First-principles data

LDA gives CuAu-type NiPt (spin polarisation off) a calculated bandgap of 0.0 eV. Measurements on Pt0.5Ni0.5 (alloy, disordered fcc, Fm-3m) find a band gap of 0 eV (a metal, no gap).
AM05 gives CaCl2 (Fm-3m) (+1% biaxial strain in the (001) plane) a strain energy per atom of 1.249 meV per atom and a mean biaxial stress (tension positive) of 0.949 GPa.
PBEsol gives PbSnC2 (P-4m2) an average volume per atom of 17 A^3/atom.
PBEsol gives rock-salt YSb (Fm-3m) (at 3 GPa) a density of states within about 0.2 eV of the Fermi energy of 0.149 states/eV per atom, a melting point of 2276 K and an avg. Fermi velocity v_F of 7.767 10⁵ m/s. As measured, YSb (cubic, Fm-3m) at ambient pressure has a melting point of 2310 °C.
rev-vdW-DF2 predicts that strontium dioxide (Fm-3m) (under an applied pressure of 4 GPa) has an average volume per atom of 16 A^3/atom. As measured, SrO2 (I4/mmm) at ambient pressure has a volume of 13.76 Å³/atom (diffraction).
PBE gives MnCoNi2 (Pmmm) (+1.5% uniaxial strain along [010], other dimensions held) a net spin moment of 1.5 μB per atom.
MACE-MPA-0 (machine-learned potential) predicts that MoP (P63/mmc) has an average volume per atom of 14 A^3/atom. As measured, MoP (P-6m2) has a volume of 14.35 Å³/atom (diffraction).
PBEsol gives PbZnSiSe4 (I-4) an electron effective mass of 0.71 m0.
PET-MAD-S 1.6 (machine-learned potential) predicts that Hf3Zr2N5 (R-3m) ((0001) biaxial strain, ε = -1%) has a strain energy per atom of 2.646 meV per atom and a mean biaxial stress (tension positive) of -3.593 GPa.
PBEsol gives InGaAlN3 (P63mc) an average volume per atom of 12 A^3/atom.
MACE-MPA-0 (machine-learned potential) gives AlB3N2P2 (R3m) (remark: without LO-TO splitting) a highest-frequency Γ mode without LO–TO splitting of 758 1/cm.
PET-OMat-S (machine-learned potential) predicts that Na2TaNbP4 (C2/m) has a heat of formation of -0.5 eV/atom.